First-principles data

compound  symmetry  case  functional  remark  result  experiment
trigonal Pd3P2S8  P-3m1, No. 164  -  B3LYP  -  a-axis lattice constant 7.451 Å; cell length c 7.995 Å  a = 6.836, c = 7.239 Å (diffraction)
chalcopyrite SnCdAs2  I-42d, No. 122  -  revPBE+D3  -  heat of formation 0.00 eV atom⁻¹  formation enthalpy = -60.7 kJ/mol, or -0.157 eV/atom
orthorhombic CrOCl  Pmmn, No. 59  -  r2SCAN+rVV10  -  bulk elastic modulus 50 GPa  bulk modulus = 29 GPa (orthorhombic FeOCl-type layered ambient phase, single crystal, single-crystal x-ray diffraction in diamond anvil cell)
rutile-type IrO2  -  -  PBE+D3  -  magnetization M 0.00 μB/atom  -
orthorhombic In4Te3  Pnnm, No. 58  -  HSE06, corrected for spin-orbit coupling  -  calculated bandgap energy 0.57 eV  band gap = 0.46 eV
rock-salt TmAs  Fm-3m, No. 225  -  optB86b-vdW  -  a-axis lattice constant 5.695 Å  a = 5.719 Å (NaCl structure)
spinel Ga2ZnO4  Fd-3m, No. 227  on the r2SCAN structure  B3LYP  -  calculated minimum direct band gap 4.93 eV  -
half-Heusler SnNiHf  -  -  r2SCAN  -  shear modulus (isotropic average) 87.0 GPa; isotropic Young's modulus 216 GPa; elastic stiffness constant C11 268 GPa; elastic stiffness constant C12 76.0 GPa; elastic stiffness constant C13 76.0 GPa; elastic stiffness constant C33 268 GPa  shear modulus = 65.9 GPa (half-Heusler, isotropic polycrystal, printed as c44, RUS), Young's modulus = 161.1 GPa (half-Heusler, polycrystal, RUS)
orthorhombic HgTlCl3  Pnma, No. 62  -  LDA  -  calculated bandgap energy 2.05 eV  band gap = 2.74 eV (single crystal, 292 K, optical absorption edge)
1T-ZrS2  -  -  B3LYP  it relaxed far from the starting structure; the highest of several in any direction  longitudinal-optical (LO) phonon frequency at the Brillouin zone center 342 cm^-1  -
cubic Laves phase Mo2Zr  -  -  optB86b-vdW  -  bulk elastic modulus 198 GPa  bulk modulus = 200.4 GPa (C15 Laves, polycrystal, sample with 5% Mo, corrected for porosity, ultrasonic pulse-echo)
tetragonal TiCu2Rb2S4  P4_2/mcm, No. 132  -  PBE  -  calculated bandgap energy 1.65 eV  band gap = 2.19 eV (optical absorption)
MnP-type PtSi  -  -  AM05  -  a-axis lattice constant 5.571 Å; cell length b 3.591 Å; cell length c 5.910 Å  a = 5.577, b = 3.587, c = 5.916 Å (diffraction, on the paper's own axes)
tetragonal Cr5Ge3  I4/mcm, No. 140  -  AM05  -  heat of formation -0.06 eV atom⁻¹  -
BeAlSiO4(OH)  P21/c  -  B3LYP  -  heat of formation -2.81 eV atom⁻¹  formation enthalpy = -2533 kJ/mol, or -2.9169 eV/atom (euclase, 298 K)
Cu3SbSe3  Pnma  -  HSEsol  -  calculated bandgap energy 1.36 eV  band gap = 0.95 eV (powder, 295 K, optical absorption edge)
TmAu2  I4/mmm  -  revTPSS  -  a-axis lattice constant 3.631 Å; cell length c 8.899 Å  a = 3.644, c = 8.896 Å (diffraction)
high-temperature GeS2  -  on the r2SCAN+rVV10 structure  G0W0@HSE06  -  calculated minimum direct band gap 4.35 eV  -
vacancy-ordered double perovskite Cs2SnBr6  Fm-3m  -  optB86b-vdW  -  a-axis lattice constant 10.798 Å  a = 10.826 Å (cubic vacancy-ordered perovskite, powder XRD)
alpha-quartz-type GaAsO4  -  -  MS2  -  heat of formation -1.59 eV atom⁻¹  formation enthalpy = -240.6 kcal/mol (298 K)
Rb2CO3  P21/c  -  MACE-MPA-0 (a learned potential that was trained on PBE), at its own relaxed structure and not DFT's  -  volume per atom 19.3 Å^3/atom  volume = 17.97 Å³/atom (diffraction)
monoclinic ErCl3  C2/m, No. 12  -  vdW-DF3-opt2  4f levels left out  calculated bandgap energy 4.55 eV  -
CrNaSi2O6 pyroxene  -  -  BLYP  -  bulk elastic modulus 115 GPa  bulk modulus = 134 GPa (with a fitted pressure derivative of 2.0, by high-pressure x-ray diffraction, on a single crystal)
α-SrSiO3  -  -  PET-OMATPES (a learned potential that was trained on r2SCAN), at its own relaxed structure and not DFT's  -  volume per atom 14.9 Å^3/atom  volume = 14.87 Å³/atom (293 K, diffraction)